compound; space group; case; functional; remark; result; measured
LaZnAl; P4/nmm; -; r²SCAN; -; "lattice parameter along the a axis 4.361 angstrom; c-axis lattice parameter 7.406 angstrom; ρ 5.454 g cm⁻³; mean distance to the closest neighbouring atom 2.850 angstrom"; -
Zr2PSe2; C2/m; -; r²SCAN+D3(BJ); -; "lattice parameter along the a axis 6.460 angstrom; lattice constant b 3.730 angstrom; c-axis lattice parameter 9.477 angstrom; ρ 5.545 g cm⁻³; mean distance to the closest neighbouring atom 2.656 angstrom; average distance from Zr to its 6 nearest neighbors 2.662 angstrom"; -
Ti2CuAl3; R-3m; -; r²SCAN; -; "lattice parameter along the a axis 5.151 angstrom; c-axis lattice parameter 11.85 angstrom; ρ 4.396 g cm⁻³; mean distance to the closest neighbouring atom 2.605 angstrom; shortest Al–X distance (X in the first shell) 2.472 angstrom; maximum distance from Al to its first-shell neighbors 2.576 angstrom"; -
chalcopyrite-type zinc tin antimonide; -; under biaxial strain of +0.75% in the (110) plane; r²SCAN; -; "lattice parameter along the a axis 6.322 angstrom; c-axis lattice parameter 12.76 angstrom; ρ 5.569 g cm⁻³; mean distance to the closest neighbouring atom 2.698 angstrom; shortest Sn–X distance (X in the first shell) 2.839 angstrom; maximum distance from Sn to its first-shell neighbors 2.847 angstrom"; unstrained ZnSnSb2 (chalcopyrite, I-42d): a = 6.28, c = 12.56 Å, density 5.752 g/cm³ (X-ray)
In2AlGaS4; I-42m; -; r²SCAN; -; "lattice parameter along the a axis 7.900 angstrom; c-axis lattice parameter 5.868 angstrom; ρ 4.122 g cm⁻³; mean distance to the closest neighbouring atom 2.430 angstrom"; -
Hf2PtSe3Te3; Cm; -; r²SCAN+D3(BJ); -; "lattice parameter along the a axis 14.56 angstrom; lattice constant b 3.870 angstrom; c-axis lattice parameter 8.971 angstrom; ρ 8.060 g cm⁻³; mean distance to the closest neighbouring atom 2.651 angstrom; β angle of the conventional unit cell 107.3 deg"; -
W2MoS6; Cm; under biaxial strain of +1.2% in the (001) plane; r²SCAN+D3(BJ); -; "lattice parameter along the a axis 12.64 angstrom; lattice constant b 3.208 angstrom; c-axis lattice parameter 9.595 angstrom; ρ 6.615 g cm⁻³; mean distance to the closest neighbouring atom 2.400 angstrom; shortest S–X distance (X in the first shell) 2.391 angstrom"; -
Ti6RuAlC4; P-6m2; -; r²SCAN; -; "lattice parameter along the a axis 3.048 angstrom; c-axis lattice parameter 18.22 angstrom; ρ 5.246 g cm⁻³; mean distance to the closest neighbouring atom 2.214 angstrom"; -
silver tetrachloroaurate; C2/c; under biaxial strain of -2% in the (001) plane; r²SCAN+D3(BJ); -; "lattice parameter along the a axis 12.18 angstrom; lattice constant b 3.986 angstrom; c-axis lattice parameter 13.22 angstrom; ρ 5.180 g cm⁻³; mean distance to the closest neighbouring atom 2.369 angstrom; shortest Au–X distance (X in the first shell) 2.305 angstrom"; AgAuCl4 (C2/c): b = 4.101 Å (on the paper's own axes)
Sc3AlN4; I4/mmm; +0.5% biaxial strain in the (001) plane; HSE06; -; "lattice parameter along the a axis 4.451 angstrom; c-axis lattice parameter 8.697 angstrom; ρ 4.200 g cm⁻³; mean distance to the closest neighbouring atom 2.144 angstrom; shortest Sc–X distance (X in the first shell) 2.174 angstrom; maximum distance from Sc to its first-shell neighbors 2.271 angstrom"; -
TiTa4NbC6; P3m1; -; r²SCAN; -; "lattice parameter along the a axis 3.146 angstrom; c-axis lattice parameter 15.38 angstrom; ρ 11.80 g cm⁻³; mean distance to the closest neighbouring atom 2.217 angstrom"; -
V2Mn3Al; Cmmm; uniaxial strain ∥ [100]: +1.6%; r²SCAN; doubtful; "lattice parameter along the a axis 4.312 angstrom; lattice constant b 12.74 angstrom; c-axis lattice parameter 3.022 angstrom; ρ 5.874 g cm⁻³; mean distance to the closest neighbouring atom 2.592 angstrom; shortest Mn–X distance (X in the first shell) 2.566 angstrom"; -